Computed values

Cd3SeTe2 (P3m1), +2% uniaxial strain along [0001] by DFT (r2SCAN) → ΔE vs. the undeformed cell 2.218 meV atom⁻¹, longitudinal stress in uniaxial tension (+) or compression (−) 1.152 GPa
fcc Cu by RPBE → atomic volume 12.4 Å3/atom [observed: volume = 11.50 Å³/atom (diffraction)]
MgLu2Ta (Fm-3m) by r2SCAN+rVV10 → atomic volume 23.0 Å3/atom
KLaTi2O6 (Amm2), 2 GPa by MACE-MPA-0 (machine-learned potential) → atomic volume 12.1 Å3/atom
hexagonal Y2O3 (P-3m1) by r2SCAN+rVV10 (remark: doubtful: it includes the strain energy of another functional's geometry) → formation energy -3.94 eV/atom [observed: Y2O3 (C): formation enthalpy = -1905.3 kJ/mol (298 K)]
Co2Pd (P-3m1), +0.75% uniaxial strain along [0001] by DFT-PBEsol → magnetization M 1.27 μ_B/atom
B2 CoGa (Pm-3m) by RPBE → atomic volume 12.3 Å3/atom [observed: volume = 11.92 Å³/atom (diffraction)]
TiMoC (P3m1) by DFT (r2SCAN) → formation energy -0.55 eV/atom
HfZr2S6, atomically thin sheet, +1.5% in-plane uniaxial strain perpendicular to the shortest lattice vector by HSE06@PBE → ionization energy 6.91 eV
AlBAs2 (Amm2) by PBE+D3(BJ) → ρ 4.412 g/cm³, average nearest-neighbor distance ⟨dNN⟩ 2.165 Å, a-axis lattice constant 5.071 Å, cell parameter along the b axis 3.451 Å, cell parameter along the c axis 24.21 Å, average first-shell bond length around the As site 2.149 Å
GeSi3 (C2/m) by Tersoff (force field) → minimum optical phonon frequency ω_min at the Γ point (imaginary modes negative) 142.6 cm-1
ZrWGe4 (P2) by PET-MAD-S 1.6 (machine-learned potential) → bulk modulus K 129 GPa
NaAlGe (F-43m) by MACE-MPA-0 (machine-learned potential) (remark: without LO-TO splitting) → highest optical phonon frequency at Γ 244 cm-1
ordered InP0.75As0.25 (P-4m2) by SevenNet-l3i5 (machine-learned potential) → formation energy -0.23 eV/atom
ordered Cd0.5Hg0.5Te (P3m1), +1% strain along the [11-20] axis, no transverse cell relaxation by DFT-PBEsol (remark: without LO-TO splitting) → highest optical phonon frequency at Γ 140 cm-1
Pb2CdSn3Te6 (P4/mmm), -1% uniaxial strain along [110] by DFT-PBEsol → atomic volume 30.8 Å3/atom
KNbO3 (Amm2) by hybrid DFT (HSE06) → calculated VBM–CBM gap 3.39 eV
TiSnS3Se (P3m1) by PET-OMat-S+D3(BJ) (machine-learned potential) → formation energy -0.88 eV/atom
AlBNP (P-6m2), -2% (0001) biaxial strain by PBE+D3 → ΔE vs. the undeformed cell 22.74 meV atom⁻¹, ⟨σ∥⟩ (tension positive) -12.76 GPa
Cu2AlGaO4 (P-3m1) by MACE-MPA-0 (machine-learned potential) (remark: without LO-TO splitting) → highest optical phonon frequency at Γ 724 cm-1
Pt4BC (I4/mmm) by PET-OMat-S (machine-learned potential) (remark: without LO-TO splitting) → highest optical phonon frequency at Γ 272 cm-1
K4PCl (R-3m) by DFT (LDA) (remark: doubtful: it relaxed to a cell whose proportions differ from the given one's by over 8%) → minimum optical phonon frequency ω_min at the Γ point (imaginary modes negative) 62.29 cm-1
InSb (Pmmn), ε_[100] = -2.25%, uniaxial by DFT-PBE → a-axis lattice constant 5.498 Å, cell parameter along the b axis 6.142 Å, cell parameter along the c axis 3.331 Å, ρ 6.985 g/cm³, average nearest-neighbor distance ⟨dNN⟩ 3.071 Å, d_min(Sb–first shell) 3.071 Å [observed: unstrained InSb (F-43m): density = 5.789 g/cm³ (single crystal, 293 K)]
face-centered cubic La by DFT-PBEsol → average Fermi velocity 4.322 10⁵ m/s
Sn2OH2 (C2/m) by rev-vdW-DF2 → atomic volume 16.9 Å3/atom
SrZrO3 (Pm-3m), in the SrRuO3 lattice by CHGNet 0.3.0 (machine-learned potential) → bulk modulus K 304 GPa [observed: unstrained SrZrO3 (Pnma): bulk modulus = 157 GPa (powder, quoted from McKnight et al. and Knight and Bull)]
YScN2 (P-4m2) by MACE-MPA-0+D3(BJ) (machine-learned potential) → stiffness matrix element C44 45.23 GPa
Mg2PbBiBr3 (P4/mmm) by DFT-PBE (remark: without LO-TO splitting) → highest optical phonon frequency at Γ 221 cm-1
MoNi2 (I4/mmm) by DFT (LDA) → DOS near EF (about ±0.2 eV) 0.793 states/eV per atom, average Fermi velocity 1.806 10⁵ m/s
CdZnW2O8 (P2), (010) plane strained biaxially by +3%, remaining dimensions unchanged by HSE06@PBE → calculated VBM–CBM gap 4.69 eV
AlGaV2Se8 (C2), -0.75% (001) biaxial strain by DFT-PBEsol → ΔE vs. the undeformed cell 0.432 meV atom⁻¹, ⟨σ∥⟩ (tension positive) -0.373 GPa
maricite NaMnPO4 (Pnma), -0.5% biaxial strain in the (100) plane by DFT (r2SCAN) (remark: not the ground state) → a-axis lattice constant 10.55 Å, cell parameter along the b axis 6.299 Å, cell parameter along the c axis 4.953 Å, ρ 3.488 g/cm³, average nearest-neighbor distance ⟨dNN⟩ 1.735 Å, d_min(P–first shell) 1.529 Å [observed: NaMnPO4 (Pnma): a = 10.528, b = 6.321, c = 4.985 Å (on the paper's own axes); unstrained NaMnPO4 (natrophilite, olivine type, Pnma): density = 3.41 g/cm³ (measured specific gravity, natural mineral)]